trigonal Al1 As1 Ga1 P1 (#156), periodic 3/3 multilayer by PBEsol (remark: doubtful) -> average ε_∞ 10.32, directionally averaged long-wavelength refractive index 3.213
orthorhombic SiS2 (#72) by PBE+D3(BJ) -> average ε_∞ 4.287, directionally averaged long-wavelength refractive index 2.071
tetragonal sodium silver chloride (NaAgCl2) (#123), periodic 1/1 multilayer by PBEsol -> average ε_∞ 3.999, directionally averaged long-wavelength refractive index 2.000
tetragonal magnesium rubidium silver fluoride (Mg2RbAgF6) (#123), periodic 1/1 multilayer by PBE -> average ε_∞ 2.410, directionally averaged long-wavelength refractive index 1.552, Δn (n_e − n_o) -0.010
rock-salt CsCl (Fm-3m) by PBE -> average ε_∞ 2.370, directionally averaged long-wavelength refractive index 1.539, Δn (n_e − n_o) 0.000; vs experimental value: refractive index 1.534 (at 589 nm, 6-coordinate polymorph); CsCl (CsCl type, Pm-3m): electronic permittivity 2.6 (infrared reflectivity oscillator fit)
matlockite-type BaFBr (P4/nmm) by PBEsol -> average ε_∞ 3.376, directionally averaged long-wavelength refractive index 1.837, Δn (n_e − n_o) -0.024; vs experimental value: refractive index 1.738 (powder, at 589 nm, in the basal plane, grain immersion in white light)